Computed values

Measurements on TaCo2Al (Fm-3m) find a saturation moment per atom of 0.375 μB (L2_1). We ran r2SCAN meta-GGA on intermetallic TaCo2Al in #225 and found that its total magnetic moment per atom is 0.50 μ_B/atom.
When TiMoS2TeSe in P3m1 (2 + 2 superlattice) is calculated with rVV10, the calculated energy band gap is 0.00 eV.
When AuSF in #12 is calculated with rVV10, the DOS near EF (about ±0.4 eV) is 0.575 states/eV per atom.
Experiment gives ScPO4 (I41/amd) a density of 3.7 g/cm³ (tetragonal) and a = 6.573, c = 5.792 Å (powder X-ray diffraction). We ran HSE06 hybrid DFT on zircon-type scandium phosphate and found that its calculated density is 3.690 g cm⁻³, its nearest-neighbor distance averaged over all atoms is 1.637 Å, its lattice parameter a is 6.599 Å, its c-axis lattice parameter is 5.783 Å and its average nearest-neighbor distance around P (CN = 4) is 1.531 Å.